Mg4SiGe (space group #123), substitutional lithium on the magnesium site (LiMg), 1 out of 16; PBE (remark: doubtful: the moment doesn't fit the electron count, so bands are partly filled on this k-mesh); cell spin magnetic moment: 0.750 Bohr magnetons; largest atomic spin magnetic moment: 0.051 Bohr magnetons
ScGe2SbS5 (space group #156), sheet, 1L nanosheet; LDA (remark: doubtful: it includes the strain energy of another functional's geometry); E_f: -0.78 eV atom⁻¹
Sb2SSeTe (space group #160), sheet, 2 monolayers; PBE+D3(BJ) (remark: doubtful); EA: 4.49 eV
Ru, (10-10) film, about 12 Å thick, with Co for the outermost Ru; AM05; work function φ: 4.84 eV
hafnium diselenide (HfSe2), neutral vacancy on the selenium sublattice (VSe) in a sheet, 36-atom supercell; HSE06; EA: 4.63 eV
calcium fluoride (CaF2), (111) film, slab thickness of about 9 Å; PBEsol; ionization potential (IP): 8.05 eV
fcc Ir (space group Fm-3m), (001) surface, 9.6 Å film; PBE (remark: doubtful: it includes the strain energy of another functional's geometry); surface energy γ: 2.78 J m⁻²
(110) cubic indium nitride surface, film thickness 10.7 Å; PBE; surface energy γ: 1.26 J m⁻²
BaSrSi4 (space group #10), substitutional germanium on the silicon site (GeSi) (site 1 of 2), 1 out of 16; PBEsol; average DOS within approximately ±0.4 eV of the Fermi level: 0.280 states/eV per atom
Sc3InN4 (space group #11); PET-OMat-S (machine-learned potential); E_f: -1.39 eV atom⁻¹
ScBi2AlO6 (space group #146), neutral vacancy on the oxygen sublattice (VO) (next to 1 Al), 30-atom supercell; PBEsol; calculated maximum bandgap in the neighbourhood of the Fermi energy: 1.049 eV; calculated ε(lowest unoccupied) − ε(highest occupied): 1.049 eV
YNiAl (space group #157), substitutional copper on the nickel site (CuNi) (9-fold site), 1 out of 9; r2SCAN; average distance from the dopant site to its 9 nearest neighbors: 2.849 Å; volume change per atom: 0.619 %
WS2 (space group P63/mmc), sheet, 2 layers; HSE06@PBE; ionization potential (IP): 5.49 eV [measured: WS2 (R3m): ionisation energy = 5.74 eV (film, 1 layer)]
(110) TiTaRu2 surface (space group #123), film thickness 6.5 Å; PBEsol; work function φ: 4.68 eV
Mo2SeTe3 (space group P3m1), neutral Se vacancy, 24-atom cell; vdW-DF-cx (remark: doubtful); cell spin magnetic moment: 0.119 Bohr magnetons; largest atomic spin magnetic moment: 0.040 Bohr magnetons
1T-titanium disulfide, substitutional tantalum on the titanium site (TaTi), 1 out of 9; optB88-vdW (remark: doubtful: it includes the strain energy of another functional's geometry); ΔE_sub: 0.72 eV